TaTiN [P31m]; PET-OMAD-S (machine-learned potential); shear modulus (Hill average) 122.4 GPa; Young's modulus (Hill average) 310.9 GPa; elastic constant C11 383.2 GPa; elastic constant C12 139.5 GPa; elastic constant C13 150.7 GPa; elastic constant C33 376.6 GPa
trigonal PbSi5C6 [P3m1, trigonal]; PET-MAD-S 1.6 (machine-learned potential); volume 12 Å³/atom
rhodochrosite (manganese carbonate), (10-10)-plane biaxial strain: +2%, cell clamped out of plane; PBEsol; magnetic moment 0.0 μB/atom
tetragonal Nd2PdO4 [I4/mmm, tetragonal]; r²SCAN+rVV10; theoretical band gap 0.0 eV
tantalum diselenide, sheet, uniaxial ΔL/L0 = +1% along the in-plane direction orthogonal to a shortest lattice vector; PBEsol; work function 5.4 eV
tetragonal Cu4TiS4 [I-42m, tetragonal]; MACE-MPA-0 (machine-learned potential); volume 18 Å³/atom
AlN [F-43m], -1% biaxial strain in the (111) plane; MEAM (force field); volume 10 Å³/atom [experiment: unstrained AlN (P63mc): volume = 10.43 Å³/atom (diffraction)]
tetragonal ScInN2 [P4/mmm, tetragonal], uniaxial [110] strain of +3.6%, laterally clamped; PET-OMat-S (machine-learned potential); energy relative to the unstrained cell 13.25 meV/atom; uniaxial stress, positive in tension 8.818 GPa
Ga2Al2P3As [Pm]; PBEsol (remark: doubtful); mean electronic relative permittivity 9.986; long-wavelength refractive index (mean over directions) 3.160
trigonal Sc2InGaO6 [P-3m1, trigonal], uniaxial strain ∥ [11-20]: -1.5%; PBE; electron effective mass 0.29 m_e
trigonal Pd2Cu2InSnBi2 [P3m1, trigonal]; WC; density of states within about 0.2 eV of the Fermi level 0.362 states/eV per atom
monoclinic KBiTi2O6 [C2/m, monoclinic]; PBE; mean distance from the Ti site to its 5 nearest neighbours 1.926 Å
monoclinic HfPtSe4 [P2/m, monoclinic], uniaxial strain ∥ [001]: +1%; PBE+D3(BJ); longest distance from Pt to its first shell of neighbours 2.583 Å; mean transverse strain -0.251 %
WMoS3Se, sheet, uniaxial ΔL/L0 = -0.8% along the in-plane direction orthogonal to a shortest lattice vector; r²SCAN; lattice constant a 3.225 Å; lattice constant b 5.523 Å; mean distance to the nearest neighbour 2.419 Å; height between the outermost atoms 3.270 Å; shortest distance from Mo to its first shell of neighbours 2.406 Å; longest distance from Mo to its first shell of neighbours 2.528 Å
Fe5B2Si [I4/mcm]; RPBE; density of states within about 0.4 eV of the Fermi level 0.828 states/eV per atom; spin polarisation near the Fermi level -41.02 %; largest spin moment on one atom 2.113 μB
K3TaO8 [I-42m], -1.6% biaxial strain in the (001) plane; SCAN; theoretical smallest direct gap 3.912 eV
hexagonal Ta3Ru3Ge2Si [P-6, hexagonal]; MACE-MPA-0 (machine-learned potential); lowest optical phonon at the zone centre (negative if imaginary) 37.59 cm⁻¹
B1 hafnium nitride; PBE; volume 12 Å³/atom [experiment: volume = 11.53 Å³/atom (diffraction)]
cubic TaGe [F-43m, cubic]; PBEsol; density of states within about 0.2 eV of the Fermi level 0.815 states/eV per atom; mean Fermi velocity 3.849 10⁵ m/s
monoclinic silicon diselenide [C2, monoclinic], +2% isotropic strain within the (001) plane; PET-OMAD-S (machine-learned potential); volume 31 Å³/atom [experiment: unstrained SiSe2 (Ibam): volume = 28.25 Å³/atom (diffraction)]
orthorhombic InGaAlP3 [Imm2, orthorhombic]; GFN1-xTB (tight binding) (remark: without LO-TO splitting); highest zone-center phonon 380 cm-1
trigonal GaAlN2 [P3m1, trigonal]; RPBE; energy relative to the Pmn21 structure 5.13 meV/atom
rhombohedral W6Cr7 [R-3m, rhombohedral], -0.75% isotropic strain within the (0001) plane; PBE; lattice constant a 4.785 Å; lattice constant c 26.81 Å; density 13.75 g/cm³; mean distance to the nearest neighbour 2.525 Å; shortest distance from Cr to its first shell of neighbours 2.374 Å; longest distance from Cr to its first shell of neighbours 2.859 Å
monoclinic Cr2HfTiN4 [P2/m, monoclinic]; WC (remark: doubtful: it includes the strain energy of another functional's geometry); formation energy -1.2 eV/atom
tetragonal EuPd3P [P4/nmm, tetragonal]; PBE+U; volume 19 Å³/atom
monoclinic Ru3AuAlB7 [Pm, monoclinic], +1% isotropic strain within the (001) plane; PBEsol; density of states within about 0.4 eV of the Fermi level 0.284 states/eV per atom; mean in-plane stress, positive in tension 3.307 GPa
Ge2SnN4 [P21/m]; PET-MAD-S 1.6 (machine-learned potential); shear modulus (Hill average) 58.86 GPa; Young's modulus (Hill average) 157.4 GPa
BaSrTa2O6 [P4/mmm]; PBEsol; bulk modulus 197 GPa
trigonal Ga4SeS3 [P-3m1, trigonal], P-3m1 chemical order, 0% hetero-pairs; HSE06@PBE; theoretical band gap 2.1 eV
trigonal NbMoSSe3 [P3m1, trigonal], +0.5% isotropic strain within the (0001) plane; PBE+SOC; density of states within about 0.2 eV of the Fermi level 0.456 states/eV per atom
orthorhombic Ti3Ta2VN6 [Amm2, orthorhombic]; PET-OMat-S (machine-learned potential); shear modulus (Hill average) 141.9 GPa; Young's modulus (Hill average) 366.0 GPa; Poisson's ratio (Hill average) 0.290; longitudinal speed of sound in a polycrystal 7.289 km/s; transverse speed of sound in a polycrystal 3.966 km/s; elastic Debye temperature 615.0 K
Al6P5As [Cm]; r²SCAN; mean distance from the Al site to its 4 nearest neighbours 2.384 Å